Calculated properties

Formula, Symmetry, Case, Theory, Remark, Result, measured
Ge2Sc2Se5, "P-3m1, No. 164", -, PBEsol0, -, calculated energy band gap 1.81 eV, -
BiGaGe2Se5, "P3m1, No. 156", -, rVV10, -, formation energy per atom -0.31 eV per atom, -
CdTe4Zn3, "P-43m, No. 215", -, rev-vdW-DF2, -, CBM effective mass 0.06 m_0, -
AlCo2Ti, "P4/mmm, No. 123", uniaxial strain ∥ [001]: -1.5%, GGA-PBE, -, net magnetization 0.21 μB/atom, "unstrained AlCo2Ti (L2_1, Fm-3m): saturation moment per atom = 0.175 μB"
Ge9Si, "R3m, No. 160", -, GFN1-xTB (tight binding), -, C44 31.11 GPa; polycrystalline Poisson's ratio ν (Hill average) 0.286; Vickers hardness predicted by an empirical model 5.216 GPa; longitudinal sound speed in the polycrystalline material 4.958 km/s; S-wave velocity of the polycrystalline material 2.713 km/s; Debye temperature ΘD from the average sound velocity 311.7 K, -
Ga2Al3Sb4As, R3m, -, MACE-MPA-0 (machine-learned potential), -, lowest optical phonon frequency at Γ (imaginary shown as negative) 35.82 cm^-1, -
C2NbW, "Pmm2, No. 25", -, r²SCAN, -, DOS within ~0.2 eV of EF 0.585 states/eV per atom; average band velocity magnitude at EF 3.854 10⁵ m/s, -
Au2CuSn3, C2/m, -2.4% biaxial strain in the (100) plane, GGA-PBEsol, -, DOS within ~0.4 eV of EF 0.360 states/eV per atom; strain energy 11.74 meV/atom; direction-averaged in-plane stress σip (positive for tension) -3.721 GPa, -
neodymium aluminate, "R-3c, No. 167", with the lattice vectors of LaAlO3, GGA-PBE, -, net magnetization 0.60 μB/atom, -
SnSe, -, sheet, GGA-PBEsol, -, electron affinity 3.48 eV, -
NiPd, "Pm-3m, No. 221", -, DFT-LDA, -, net magnetization 0.35 μB/atom, -
Ge3Ru4Si, "R3, No. 146", "+2% (0001) biaxial strain, out-of-plane dimension fixed", HSE06@PBE, "doubtful: the step to a band edge, which was taken from another method's bands, may not hold here", calculated energy band gap 0.22 eV, -
Al2LaO6Y, "P4/mmm, No. 123", -, MACE-MPA-0+D3(BJ) (machine-learned potential), without LO-TO splitting, highest-frequency Γ mode without LO–TO splitting 760 cm^-1, -
La2LuO6Y, "P3m1, No. 156", "P3m1 ordered phase, 40% dissimilar pairs", GGA-PBE, -, energy difference ΔE with respect to the P3m1 arrangement having 20% dissimilar-atom pairs -14.44 meV/atom, -
CdMg2O4Zn, "R3m, No. 160", at a pressure of 1.5 GPa, GGA-PBE, -, volume change -0.998 %, -
MnP-type nickel monosilicide, "Pnma, No. 62", -, SevenNet-l3i5 (machine-learned potential), -, mean atomic volume 12.2 A^3/atom, volume = 12.15 Å³/atom (diffraction)
O5TiW, "Pmn21, No. 31", -, GGA-PBE, -, formation energy per atom -2.46 eV per atom, -
Ga6P5As, P-4m2, +1% uniaxial strain along [100], GGA-PBEsol, -, CBM effective mass 0.32 m_0, -
MoSi6W2, "C222, No. 21", +3% (001) biaxial strain, GGA-PBE, -, strain energy 27.55 meV/atom; direction-averaged in-plane stress σip (positive for tension) 10.28 GPa, -
hcp Co, P63/mmc, at 6 GPa, GGA-PBEsol, -, DOS within ~0.2 eV of EF 0.810 states/eV per atom; average band velocity magnitude at EF 3.575 10⁵ m/s; degree of spin polarisation around EF -62.38 %; largest local magnetic moment (spin contribution) 1.672 μ_B, "Co (P63/mmc) at ambient pressure: ordered moment = 1.71 μB (powder, for Co)"
Heusler Co2MnSi, "Fm-3m, No. 225", -, DFT-LDA, -, average band velocity magnitude at EF 3.960 10⁵ m/s; largest local magnetic moment (spin contribution) 2.841 μ_B, "ordered moment = 3.6 μB (L21, for Mn)"
Al2Cu, "I4/mmm, No. 139", uniaxial strain ∥ [100]: +2%, EAM (force field), -, "strain energy 3.227 meV/atom; uniaxial stress (+ tensile, − compressive) 3.781 GPa", -
SSb2SeTe, "R3m, No. 160", -1.5% (0001) biaxial strain, PET-MAD-S 1.6+D3(BJ) (machine-learned potential), -, lowest optical phonon frequency at Γ (imaginary shown as negative) 43.96 cm^-1, -
KLiO, "I4/mmm, No. 139", -, GGA-PBEsol, -, C33 56.51 GPa; C44 5.11 GPa; polycrystalline Poisson's ratio ν (Hill average) 0.352; longitudinal sound speed in the polycrystalline material 4.946 km/s; S-wave velocity of the polycrystalline material 2.365 km/s; Debye temperature ΘD from the average sound velocity 294.2 K, -
Co2NiRh, "Pmm2, No. 25", -, GGA-PBE, -, longest Co bond length in the first coordination shell 2.636 Å, -
NaO9Sb3, "P6/mmm, No. 191", -, PET-OMAD-S (machine-learned potential), -, bulk modulus 136 GPa, -
S3SeSn2, "P3m1, No. 156", -, DFT-LDA, -, DOS within ~0.2 eV of EF 0.403 states/eV per atom, -
Cl2NiO2Sn, -, "2D slab, uniaxially strained by +1.5% along a shortest lattice vector", DFT-LDA, doubtful, 2D uniaxial stress σ (positive in tension) 1.706 N/m, -
Al2As5Ga3, "R3m, No. 160", -, GGA-PBE, -, formation energy per atom -0.40 eV per atom, -
CuIn2, "I4/mmm, No. 139", -, GGA-PBE, -, DOS within ~0.2 eV of EF 0.391 states/eV per atom, -
Sn4SSeTe2, Pm, -, r2SCAN+rVV10, doubtful: it includes the strain energy of another functional's geometry, formation energy per atom -0.35 eV per atom, -
As2GaIn, "R3m, No. 160", -3% (0001) biaxial strain, GGA-PBE, -, strain perpendicular to the (0001) plane 1.579 %, -